We ran GGA-PBEsol on W2VCN2 (Amm2, orthorhombic) and found that its V/N is 10 A^3/atom.
When Mo5B6 (molybdenum boride) (Cmmm, orthorhombic) (+3% biaxial strain in the (001) plane) is calculated with r²SCAN (remark: doubtful: the average over energy may be far from the value at the Fermi level itself, and can even change the other way), the electronic density of states near the Fermi level (within about 0.4 eV) is 0.385 states/eV per atom.
When GaInO3 II (+1% biaxial strain in the (0001) plane) is calculated with PET-OMAD-S (machine-learned potential), the V/N is 12 A^3/atom. When unstrained GaInO3 (P63/mmc) is measured, the volume is 11.42 Å³/atom (diffraction).
When MgCoPtO4 (magnesium cobalt platinum oxide) (Imma, orthorhombic) is calculated with PBE+U, the formation energy per atom is -1.7 eV/atom.
We ran PBE+D3(BJ) on RbAgI2 (rubidium silver iodide) (P-3m1, trigonal) (remark: without LO-TO splitting) and found that its highest optical phonon frequency at Γ is 102 cm-1.
When L12 SnMg3 is calculated with PET-OMAD-S (machine-learned potential), the VRH shear modulus G is 26.15 GPa, the VRH Young's modulus is 66.99 GPa, the elastic constant C11 is 75.77 GPa, the elastic constant C12 is 38.52 GPa, the elastic constant C44 is 32.83 GPa and the ν (Hill average) is 0.281.
When Mo3TaS5Te3 (Pm, monoclinic) (-3.6% biaxial strain in the (001) plane) is calculated with PBE+D3(BJ), the maximum first-shell Ta–neighbour separation r_max is 2.385 angstrom and the strain component in the direction normal to (001) is 1.633 %.
When Al3As2Sb (P3m1, trigonal) is calculated with PET-OMAD-S (machine-learned potential), the elastic constant C44 is 29.96 GPa, the ν (Hill average) is 0.271, the theoretical Vickers hardness (H_v, empirical model) is 4.944 GPa, the polycrystalline longitudinal elastic wave velocity v_l is 5.154 km s⁻¹, the isotropic aggregate V_S is 2.889 km s⁻¹ and the Debye temperature from elastic wave velocities is 327.9 K.
When Ta5N6 (tantalum nitride) (P63/mcm, hexagonal) (+2% biaxial strain in the (0001) plane) is calculated with PET-MAD-S 1.6 (machine-learned potential), the E_strain is 12.99 meV per atom and the avg. in-plane stress (+ = tension) is 9.120 GPa.
When La2AlNiO6 (lanthanum aluminum nickel oxide) (P4/mmm, tetragonal) (-0.5% biaxial strain in the (001) plane) is calculated with GGA-PBEsol, the lattice parameter along the a axis is 3.777 angstrom, the unit-cell parameter c is 7.541 angstrom, the density ρ is 7.092 g/cm3, the mean distance to the closest neighbouring atom is 2.035 angstrom, the shortest O–neighbor distance in the first coordination shell is 1.874 angstrom and the maximum first-shell O–neighbour separation r_max is 1.896 angstrom.
We ran PET-MAD-S 1.6 (machine-learned potential) on La2Cl3Br3 (P-6, hexagonal) and found that its formation energy per atom is -2.6 eV/atom.
We ran GGA-PBE on Cd3ZnSeTe3 (R3m) and found that its V/N is 33 A^3/atom.
When LiAlHf2O6 (Pmm2) is calculated with GGA-PBEsol (remark: doubtful), the directionally averaged hole effective mass (harmonic mean) is 1.808 m₀.
We ran MACE-MPA-0+D3(BJ) (machine-learned potential) on TlInP2 (thallium indium phosphide) (R3m, rhombohedral) (-1% biaxial strain in the (11-20) plane) and found that its E_strain is 1.612 meV per atom and its avg. in-plane stress (+ = tension) is -0.969 GPa.
We ran GGA-PBE on FeLuB3P (Pbam, orthorhombic) and found that its formation energy per atom is -0.3 eV/atom.
When SnGeSe2 (Pmc21, orthorhombic) (+1.5% biaxial strain in the (001) plane, other dimensions held) is calculated with HSE06@PBE, the calculated band-gap energy is 1.1 eV.
We ran HSE06@PBE on LaLuO3 (P3m1) (-2.4% biaxial strain in the (0001) plane, other dimensions held) and found that its calculated band-gap energy is 6.0 eV. As measured, unstrained LaLuO3 (perovskite, Pnma) has an optical gap of 5.6 eV.
We ran GGA-PBE on rutile GeO2 (P42/mnm, tetragonal) and found that its formation energy per atom is -1.6 eV/atom. Experimentally, it has a formation enthalpy of -580.1 kJ/mol (298.15 K).
When Nb7MoN8 (niobium molybdenum nitride) (Pmm2, orthorhombic) (-1.6% biaxial strain in the (010) plane) is calculated with GGA-PBE, the lattice parameter along the a axis is 2.924 angstrom, the b lattice parameter is 11.24 angstrom, the unit-cell parameter c is 5.062 angstrom, the density ρ is 8.569 g/cm3, the mean distance to the closest neighbouring atom is 2.185 angstrom and the shortest N–neighbor distance in the first coordination shell is 2.165 angstrom.
When C (R-3m) (started as R-3m (form 1)) is calculated with rev-vdW-DF2, the relative energy E_rel (reference: P63/mmc structure) is 5.59 meV per atom.
When InCuO (C2/c) is calculated with GGA-PBEsol, the formation energy per atom is -0.5 eV/atom.
We ran GW (G₀W₀@PBE) on antifluorite Li2S (Fm-3m) and found that its calculated band-gap energy is 5.2 eV.
When In3ScO6 (indium scandium oxide) (R32, rhombohedral) is calculated with SCAN (remark: doubtful), the directionally averaged hole effective mass (harmonic mean) is 1.892 m₀.
When Nb6BiSb (niobium bismuth antimonide) (Pm-3, cubic) is calculated with GGA-PBE (remark: doubtful: it includes the strain energy of another functional's geometry), the formation energy per atom is -0.1 eV/atom.
When AlGaNAs (Pmm2, orthorhombic) is calculated with GGA-PBE, the density ρ is 4.649 g/cm3, the mean distance to the closest neighbouring atom is 2.116 angstrom, the lattice parameter along the a axis is 3.531 angstrom, the b lattice parameter is 3.675 angstrom, the unit-cell parameter c is 5.109 angstrom and the mean distance d_avg of the 4 nearest atoms from the As site is 2.400 angstrom.
We ran HSE06 on InP (indium phosphide) (P63mc, hexagonal) (on the lattice of InAs) and found that its calculated lowest direct bandgap is 0.702 eV. Experimentally, InP (P63mc) has a band gap of 1.42 eV (nanostructure, 300 K, photoluminescence).
When BaTaO3 (barium tantalum oxide) (P4/mmm, tetragonal) (at 4 GPa) is calculated with GGA-PBE, the density ρ is 8.843 g/cm3, the mean distance to the closest neighbouring atom is 2.218 angstrom and the mean distance d_avg of the 6 nearest atoms from the Ta site is 2.049 angstrom.
We ran AM05 on CdCuO2 (cadmium copper oxide) (P4/mmm, tetragonal) and found that its electronic density of states near the Fermi level (within about 0.2 eV) is 0.207 states/eV per atom and its average Fermi velocity is 5.769 10⁵ m/s.
When Fe3CoPt3Ni5 intermetallic (Pmm2, orthorhombic) (+2% biaxial strain in the (001) plane) is calculated with PET-OMat-S (machine-learned potential), the E_strain is 7.239 meV per atom and the avg. in-plane stress (+ = tension) is 4.518 GPa.
We ran r²SCAN on Ta2IrCo5 intermetallic (Amm2, orthorhombic) (-3.6% biaxial strain in the (010) plane) and found that its electronic density of states near the Fermi level (within about 0.2 eV) is 0.795 states/eV per atom.
We ran GGA-PBE on Ba2HfZrO6 (barium hafnium zirconium oxide) (I4/m, tetragonal) (on the lattice of Sr2HfZrO6) and found that its mean distance to the closest neighbouring atom is 2.208 angstrom and its mean distance d_avg of the 8 nearest atoms from the Ba site is 2.850 angstrom.
We ran SevenNet-l3i5+D3(BJ) (machine-learned potential) on PtZrP2F2 (Pm, monoclinic) (remark: doubtful: it relaxed to a cell whose proportions differ from the given one's by over 8%) and found that its formation energy per atom is -1.5 eV/atom.